{"formula": "GaInBAs₃", "sg": "Imm2, orthorhombic", "xc": "PBEsol", "remark": "without LO-TO splitting", "highest zone-center phonon [cm⁻¹]": 550}
{"formula": "gallium-I", "case": "[100] axis strained uniaxially by -1%", "xc": "revPBE+D3(BJ)", "volume [Å³ per atom]": 19.3, "measured": "unstrained Ga (Cmce): volume = 19.47 Å³/atom (diffraction)"}
{"formula": "hexagonal zinc sulfide", "case": "at 2.5 GPa", "xc": "PBEsol", "hole mass (harmonic mean over directions) [m_e]": 0.433, "shear modulus (Hill average) [GPa]": 33.37, "Young's modulus (Hill average) [GPa]": 89.06, "elastic constant C11 [GPa]": 136.8, "elastic constant C12 [GPa]": 71.35, "measured": "ZnS (P63mc) at ambient pressure: hole mass = 0.49 m_e (in the basal plane, top), shear modulus = 33.3 GPa (single crystal), Young's modulus = 87.3 GPa (single crystal), C11 = 122 GPa (single crystal, ultrasonic), C12 = 66.3 GPa"}
{"formula": "AlTi₃Ge", "sg": "Pm-3m, cubic", "xc": "PBEsol", "formation energy [eV per atom]": 0.25}
{"formula": "LaIn3", "sg": "Pm-3m", "xc": "PBEsol", "density of states within about 0.2 eV of the Fermi level [states/eV per atom]": 0.491, "shear modulus (Hill average) [GPa]": 33.21, "Young's modulus (Hill average) [GPa]": 83.87, "elastic constant C11 [GPa]": 97.75, "elastic constant C12 [GPa]": 39.52, "elastic constant C44 [GPa]": 36.26}
{"formula": "ordered Mg₀.₅Zn₀.₅Se", "sg": "P3m1, trigonal", "xc": "PET-OMAD-S (machine-learned potential)", "remark": "without LO-TO splitting", "highest zone-center phonon [cm⁻¹]": 288}
{"formula": "wurtzite cadmium selenide", "xc": "GW (G0W0 from PBE)", "calculated band gap [eV]": 1.33, "measured": "band gap = 1.8 eV (295 K)"}
{"formula": "ordered Sc₀.₅Al₀.₅N", "sg": "P-4m2, tetragonal", "xc": "MS2", "calculated band gap [eV]": 2.35}